LaIrSi3 [I4mm], (100) slab, 6.4 Å film
functional: DFT-LDA
density of electronic states g(E) within roughly 0.2 eV on either side of the Fermi level: 0.386 states/eV per atom

aluminum nitride, isolated sheet
functional: HSE03
conduction band minimum below the vacuum level: 2.18 eV

Sc2InN3 [Immm], germanium-for-nitrogen substitution (site 1 of 2), 1 in 15
functional: r2SCAN+D3(BJ)
total spin magnetic moment of the cell: 1 μ_B
maximum local spin moment: 0.224 μ_B

zirconia, (100)-oriented film, about 7 Å thick, with S for the outermost O
functional: GGA-PBE
ionization potential (IP): 6.62 eV

L12 trinickel silicide, (111) slab, 6.0 Å film
functional: RPBE
density of electronic states g(E) within roughly 0.2 eV on either side of the Fermi level: 1.028 states/eV per atom

TaN [P-62m], (10-10) surface, 16.6 Å film
functional: PET-MAD-S 1.6 (machine-learned potential)
surface energy σ: 2.86 J m⁻²

AlBN2 [Pmc21], Hg substituting for Al, 25% Hg
functional: HSE06+D3(BJ)
calculated largest eigenvalue gap in the neighborhood of the Fermi level: 2.793 eV
calculated occupied-unoccupied gap: 0.000 eV
total spin magnetic moment of the cell: 1 μ_B
maximum local spin moment: 0.266 μ_B

Pd6GeSi2 [P3]
functional: r2SCAN meta-GGA
density of electronic states g(E) within roughly 0.4 eV on either side of the Fermi level: 0.214 states/eV per atom

hP12-tungsten diboride [P63/mmc], carbon-for-boron substitution (site 2 of 3), 12.5% C
functional: GGA-PBEsol
density of electronic states g(E) within roughly 0.4 eV on either side of the Fermi level: 0.386 states/eV per atom

2H-indium arsenide
functional: HSE06 hybrid DFT
calculated lowest direct bandgap: 0.222 eV
expt.: InAs (wurtzite, P63mc): band gap = 0.44 eV (nanostructure, 300 K, polarized photocurrent spectroscopy)

SbSI [Pnma], neutral Sb vacancy, 24-atom cell
functional: PBE+D3(BJ)
average outward displacement of the defect's nearest neighbors: 0.018 Å
maximum displacement of a host atom from its unrelaxed position: 0.392 Å

SnGeSi3 [R3m]
functional: r2SCAN meta-GGA
density of electronic states g(E) within roughly 0.4 eV on either side of the Fermi level: 0.038 states/eV per atom

La2ScFeO6 [P-6m2], (11-20) slab, 7.6 Å film
functional: r2SCAN+rVV10
remark: not the ground state; doubtful: it includes the strain energy of another functional's geometry
surface energy σ: 0.85 J m⁻²

palladium, (311)-oriented film, about 10 Å thick, with Fe for the outermost Pd
functional: GGA-PBE
calculated bandgap: 0.00 eV

Mo3S4Te2, neutral Mo vacancy (next to 3 S and 3 Te) in a sheet, 27-atom cell
functional: GGA-PBEsol
remark: doubtful
WF: 4.48 eV

BiAlS3 [P3m1], isolated sheet, 3 layers
functional: PBE+D3(BJ)
cleavage energy: 0.43 J m⁻²

TaWMo2Se8 [P-6m2], neutral interstitial hydrogen atom, 36-atom cell
functional: PBE+D3(BJ)
density of electronic states g(E) within roughly 0.4 eV on either side of the Fermi level: 0.301 states/eV per atom

In3Al2As5 [R3m], magnesium-for-indium substitution (site 2 of 3), 1 in 12
functional: DFT-LDA
calculated occupied-unoccupied gap: 0.000 eV

Cu3Au-type Pt3Cd
functional: vdW-DF-C09
calculated bandgap: 0.00 eV

WIrO4 [P21/c], (001) surface, 5.2 Å film
functional: GGA-PBEsol
WF: 5.97 eV

hexagonal-diamond Ge [P63/mmc], (11-20) surface, 6.0 Å film, hydrogen-capped
functional: HSEsol
calculated bandgap: 2.61 eV

GaAlN2 [Pmn21], (100) slab, 4.8 Å film
functional: GGA-PBE
mean nearest-neighbour distance: 1.850 Å
film thickness measured between the outermost atomic centers: 3.264 Å
closest atom–atom distance: 1.802 Å

Pb3Sn [P63/mmc], (0001) surface, 14.1 Å film
functional: PW91
density of electronic states g(E) within roughly 0.2 eV on either side of the Fermi level: 0.739 states/eV per atom

alpha-germanium telluride [R3m], aluminum-for-germanium substitution, 1 in 16
functional: r2SCAN meta-GGA
remark: doubtful: it includes the strain energy of another functional's geometry
substitution energy: -0.17 eV